Calculated properties

## orthorhombic Zr$_3$CN$_2$(001) surface (Immm, no. 71), 14.6 Å thick
DFT (PBE) results
calculated electronic band gap: 0.00 eV

## monoclinic InAl$_5$PAs$_5$ (Cm, no. 8), neutral In$_{Al}$ center (site 3 of 5), pure-element reservoirs, 36-atom supercell
MACE-MPA-0 (machine-learned potential) results
energy of formation: 0.61 eV

## trigonal Hf$_2$TiNb$_3$N$_6$ (P3m1, no. 156), neutral V$_{Ti}$ center, pure-element reservoirs, 48-atom supercell
DFT (PBE) results
energy of formation: 3.44 eV

## RhCo (R-3m), (11-20) surface, 4.0 Å film
PET-OMat-S (machine-learned potential) results
surface formation energy: 2.28 J/m2

## B20 PtAl(001) surface, 9.7 Å thick
DFT (PBE) results
calculated electronic band gap: 0.00 eV
experiment: bulk PtAl (P213): band gap 0 eV (a metal, no gap)

## rhombohedral ordered In$_{0.25}$Ga$_{0.75}$Sb$_{0.25}$P$_{0.75}$ (R3m, no. 160)
PBE0 results
calculated electronic band gap: 1.66 eV

## tetragonal Mg$_3$H$_2$Cl$_4$(100) surface (I4/mmm, no. 139), 10.9 Å thick
revPBE+D3(BJ) results
ionisation energy: 7.58 eV

## cubic HfRh$_3$ (Pm$\bar{3}$m, no. 221), neutral V$_{Hf}$ center, 32 atoms per supercell
DFT (PBE) results
average displacement of first-nearest-neighbor atoms away from the defect site: -0.059 Å
maximum atomic displacement in the host lattice: 0.059 Å

## rock-salt LiCl
DFT (r2SCAN) results
electron effective mass m*: 0.47 m_0

## BaN2 (C2/c), (010) surface, 6.5 Å film
DFT (r2SCAN) results
surface formation energy: 0.63 J/m2

## orthorhombic Zn$_3$O$_2$S(100) surface (Imm2, no. 44), 7.0 Å thick
HSE06@PBE results
ionisation energy: 7.31 eV

## CsCl-type CoFe(110) surface, 8.0 Å thick
DFT (PBE) results
workfunction: 4.86 eV

## monoclinic Sb$_2$AsPO$_8$ (Pm, no. 6)
PBE+D3(BJ) results
density: 4.626 g/cm^3
average distance from each atom to its closest neighbor: 1.699 Å
lattice constant a: 4.753 Å
unit cell dimension b: 6.960 Å
lattice parameter c: 5.207 Å
conventional unit-cell parameter β: 95.75 °

## Zn4Se3S (P-43m)
DFT (PBEsol) results
maximum zone-centre vibrational frequency of the computational cell: 286.7 cm⁻¹
ZnSe–ZnS mixing energy (F$\bar{4}$3m endmembers as reference): 7.270 meV atom⁻¹

## tetragonal RbAgF$_3$ (I4/mcm, no. 140)
DFT (PBEsol) results
E$_{form}$: -1.85 eV/atom

## WMoO6 (Pm), sheet, 1 layer
DFT (PBEsol) results
remark: doubtful
ionisation energy: 7.97 eV

## Ti6IrAu (Pm-3)
DFT (LDA) results
average DOS within approximately ±0.4 eV of the Fermi level: 1.182 states/eV per atom

## alpha-Si3N4 (P31c), S substituting for N (site 4 of 4), 1 in 16
PBE+D3(BJ) results
remark: doubtful: it includes the strain energy of another functional's geometry
substitution energy E$_{sub}$: 4.36 eV

## body-centered cubic Mo(110) surface, 20.1 Å thick
PW91 results
calculated electronic band gap: 0.00 eV
experiment: bulk Mo (Im-3m): band gap 0 eV (a metal, no gap)

## Zr2PtNiSn2 (R3m), neutral Ni interstitial, 24-atom cell, from the pure elements
DFT (PBEsol) results
energy of formation: 0.58 eV

## Bi4S3Te3 (C2/m), sheet, 2 layers
r2SCAN+D4 results
ionisation energy: 5.24 eV

## epsilon-FeSi (P2$_1$3, no. 198), neutral Si$_{Fe}$ center, 32 atoms per supercell
DFT (PBEsol) results
average displacement of first-nearest-neighbor atoms away from the defect site: 0.023 Å
maximum atomic displacement in the host lattice: 0.160 Å

## monoclinic AlIn$_5$As$_6$(010) surface (Cm, no. 8), 12.7 Å thick
DFT (PBEsol) results
surface formation energy: 0.55 J/m2

## NbCrGe (P-62m), (10-10) surface, 11.6 Å film
DFT (PBEsol) results
remark: doubtful
surface formation energy: 2.76 J/m2

## orthorhombic ordered ThSi$_{0.5}$Ge$_{0.5}$ (Pmc2$_1$, no. 26), neutral Ge$_{i}$ center, 32 atoms per supercell
DFT (r2SCAN) results
maximum atomic displacement in the host lattice: 0.563 Å

## Ti4NbN5 (Immm), (001) surface, 22.6 Å film
DFT (LDA) results
workfunction: 3.12 eV

## FeSi-type ReSi, Cd$_{Re}$ center, 1 out of 16
DFT (PBEsol) results
average DOS within approximately ±0.4 eV of the Fermi level: 0.584 states/eV per atom

## α-MoO$_3$ (Pnma, no. 62), two-dimensional crystal, 1-layer slab
rev-vdW-DF2 results
m$_h$* (harmonic average over directions): 1.201 m_0

## zinc-blende AlP(110) surface, 9.7 Å thick
DFT (LDA) results
E$_{vac}$ − E$_{CBM}$: 4.94 eV

## monoclinic TiWAl$_6$ (C2/m, no. 12), neutral V$_{Al}$ center (next to 8 Al, 3 Ti and 1 W), pure-element reservoirs, 24-atom supercell
DFT (PBEsol) results
energy of formation: 2.22 eV

## rhombohedral ordered Mg$_{0.5}$Zn$_{0.5}$Te (R3m, no. 160)
MACE-MPA-0 (machine-learned potential) results
volume per atom: 32.2 Å3/atom

## rhombohedral ordered Ca$_{0.5}$Sr$_{0.5}$F$_2$(11$\bar{2}$0) surface (R$\bar{3}$m, no. 166), 4.0 Å thick
DFT (PBEsol) results
E$_{vac}$ − E$_{CBM}$: 1.15 eV